Calculated properties

## tetragonal WSi$_2$
BLYP results
compression modulus: 184 GPa
experiment: bulk modulus = 222 GPa

## α-MnAs (P63/mmc)
r2SCAN0 results
enthalpy of formation: -0.45 eV per atom
experiment: formation enthalpy = -13.7 kcal/mol (298 K)

## C15 Ir$_2$Ho
HSEsol results
average volume per atom: 17.1 A^3/atom
experiment: volume = 17.51 Å³/atom (diffraction)

## euclase (BeAlSiO$_5$H)
PBE0 results
enthalpy of formation: -2.69 eV per atom
experiment: formation enthalpy = -2533 kJ/mol (euclase, 298 K)

## AlTi$_2$N (P6$_3$/mmc)
PBEsol, at 300 K with vibrations, on the crystal relaxed again in that results
average volume per atom: 13.0 A^3/atom

## GdK$_3$F$_6$ (P2$_1$/c)
AM05 results
remark: without LO-TO splitting
highest Γ-point phonon frequency: 445 1/cm

## bixbyite Lu$_2$O$_3$
BLYP results
theoretical energy band gap: 3.66 eV
experiment: band gap = 5.5 eV (optical edge)

## monoclinic WZnO$_4$
RPBE results
remark: it relaxed far from the starting structure
ω$_{max}$(Γ) with LO-TO splitting: 878 1/cm

## UO (Fm-3m)
rev-vdW-DF2 results
magnetic moment per atom: 0.95 μB/atom

## β-FeSO$_4$
vdW-DF2 results
remark: in its own antiferromagnetic order
magnetic moment per atom: 0.00 μB/atom

## macedonite (TiPbO$_3$)
HSE06+D3 results
unit-cell edge length a: 3.853 Å
unit cell dimension c: 4.137 Å
experiment: a = 3.902, c = 4.143 Å (tetragonal perovskite)

## α-Li$_2$O
BEEF-vdW results
average volume per atom: 8.4 A^3/atom
experiment: volume = 8.23 Å³/atom (diffraction)

## rock salt YN (Fm-3m), on the r2SCAN structure
evGW0 results
theoretical E$_g$^dir: 1.59 eV
experiment: smallest direct gap = 1.45 eV (powder, optical absorption edge)

## marshite (CuI)
DFT (LDA) results
sound velocity, longitudinal: 3.60 km/s
transverse speed of sound: 1.72 km/s
Debye temperature T$_D$: 194 K
experiment: longitudinal speed of sound = 2.797 km/s (zincblende, single crystal, 300 K, Hill average of single-crystal constants, ultrasonic pulse), Debye temperature = 181 K (zincblende)

## FeV2O4 (Fd-3m)
DFT-PBEsol results
spin magnetic moment μ$_S$ on the iron atom: 2.99 Bohr magnetons
spin magnetic moment μ$_S$ on the vanadium atom: 1.40 Bohr magnetons
experiment: ordered moment = 0.85 μB (spinel, for V)

## Nd10OSe14 (I41/acd)
vdW-DF3-opt2 results
enthalpy of formation: -2.06 eV per atom

## CrB-type NiPr
r2SCAN+rVV10 results
enthalpy of formation: -0.22 eV per atom
experiment: formation enthalpy = -56.2 kJ/mol (298 K, high temperature calorimetry)

## grossular garnet Al$_2$Ca$_3$Si$_3$O$_{12}$
r2SCAN0 results
elastic stiffness c33: 343 GPa
elastic stiffness c44: 110 GPa
elastic stiffness c66: 110 GPa
experiment: C44 = 104.6 GPa (grossular, garnet, single crystal, 298 K, 99 mol% grossular)

## cubic Laves phase Fe$_2$Lu
OFR2 results
average volume per atom: 14.6 A^3/atom

## Al2W3O12 (Pbcn)
BLYP results
compression modulus: 71 GPa

## CsCl-type CdTm
AM05 results
elastic stiffness c33: 86.3 GPa
elastic stiffness c44: 50.7 GPa
elastic stiffness c66: 50.7 GPa

## KBO$_2$ (R-3c)
DFT (LDA) results
average volume per atom: 13.1 A^3/atom
experiment: volume = 14.37 Å³/atom (diffraction)

## zinc blende GaP (F-43m)
r2SCAN+D3 results
remark: without LO-TO splitting
highest Γ-point phonon frequency: 366 1/cm
experiment: highest zone-centre phonon = 366 cm⁻¹ (300 K, infrared reflectivity)

## Cs2Hg3S4 (Ibam)
r2SCAN+D4 results
enthalpy of formation: -0.73 eV per atom

## bismuthinite (Bi$_2$S$_3$) (Pnma)
DFT-r2SCAN results
remark: the highest polar mode's
TO phonon wavenumber at the Brillouin zone centre: 305 1/cm

## h-MnLuO$_3$ (P6$_3$cm)
DFT-PBEsol results
enthalpy of formation: -2.68 eV per atom

## Sn$_3$Ce (Pm-3m)
vdW-DF-cx results
elastic stiffness c33: 101 GPa
elastic stiffness c44: 44.7 GPa
elastic stiffness c66: 44.7 GPa

## CdCl2-type NiCl$_2$
r2SCANh results
theoretical energy band gap: 3.80 eV
experiment: band gap = 4.7 eV (single crystal, 100 K, photoconductivity)

## 1T-TiSe2 (P-3m1)
AM05 results
elastic stiffness c33: 9.1 GPa
elastic stiffness c44: 6.4 GPa
elastic stiffness c66: 40.8 GPa
experiment: C33 = 39 GPa (trigonal, single crystal, inelastic neutron scattering), C44 = 14.3 GPa, C66 = 39 GPa (trigonal, single crystal, inelastic neutron scattering)

## rock salt EuSe
optB88-vdW results
TO phonon wavenumber at the Brillouin zone centre: 140 1/cm
experiment: zone-centre TO phonon = 130 cm⁻¹ (cubic, 4.2 K, Raman scattering)

## rhombohedral BiFeO3 (R3c)
DFT-PBEsol results
aggregate shear modulus: 36.5 GPa
aggregate Young's modulus: 99.1 GPa
isotropic Poisson ratio ν: 0.356
elastic stiffness c11: 222 GPa
elastic stiffness c12: 135 GPa
elastic stiffness c13: 59.5 GPa
experiment: C11 = 215 GPa (by acoustic pump-probe spectroscopy, on a single crystal)

## demicheleite-(Cl) (BiSCl) (Pnma), on the r2SCAN+rVV10 structure
PBE0 results
remark: it relaxed far from the starting structure
theoretical energy band gap: 3.23 eV
experiment: band gap = 1.89 eV (SbSI type)